## Na6Ge2S7 (space group C2/c)
r²SCAN results
volume per atom: 23 A^3/atom
observed: volume = 23.06 Å³/atom (diffraction)

## InSbS3 (space group Cmc21)
HSE06+D3 results
volume per atom: 23 A^3/atom

## ordered Hf0.75Ti0.25O2 (space group P-1)
r²SCAN results
volume per atom: 11 A^3/atom

## Pb7GeO16 (space group Immm)
HSEsol results
volume per atom: 13 A^3/atom